Computed values

Task: estimate the r2SCAN meta-GGA result for cubic silica (No. 224).
Answer: cell volume per atom 9.0 Å3/atom
Experimentally, SiO2 (P3121) has a volume of 12.58 Å³/atom (diffraction).